We ran GGA-PBE on ordered InP0.5As0.5 in R3m and found that its volume is 28.0 Å³/atom.

When CuNiMn4O8 in F-43m is calculated with CHGNet 0.3.0 (machine-learned potential), the volume is 11.0 Å³/atom.

We ran r²SCAN+D3(BJ) on ordered WS0.5Se1.5 in P-3m1 and found that its volume is 19.8 Å³/atom.

When In3P2As in Pmm2 (+1% biaxial strain in the (001) plane) is calculated with GFN1-xTB (tight binding), the volume is 27.2 Å³/atom.

We ran GGA-PBE on ZrTiSiGe in Pm and found that its volume is 17.1 Å³/atom.

When C2 Cd1 Sc4 Sn1 in P-6m2 is calculated with SevenNet-l3i5 (machine-learned potential), the volume is 18.5 Å³/atom.

When trigonal Te in P3221 is calculated with PET-OMat-S (machine-learned potential) (remark: doubtful: it relaxed to a cell whose proportions differ from the given one's by over 8%), the volume is 35.2 Å³/atom. In experiments on it, the volume is 33.99 Å³/atom (diffraction).

We ran GGA-PBEsol on α-Ti in P63/mmc and found that its volume is 16.7 Å³/atom. When Ti (P63/mmc) is measured, the volume is 17.66 Å³/atom (diffraction).

We ran r²SCAN on C6 Si1 Ta5 Ti2 in R3m and found that its volume is 11.7 Å³/atom.

We ran GGA-PBEsol on CdSbScS4 in I-4 and found that its volume is 26.5 Å³/atom.

We ran GFN1-xTB (tight binding) on ordered Sn0.25Ge0.75 in P63mc and found that its volume is 26.1 Å³/atom.

When ordered Sn0.5Ge0.5S in Cm is calculated with GGA-PBEsol, the volume is 21.3 Å³/atom.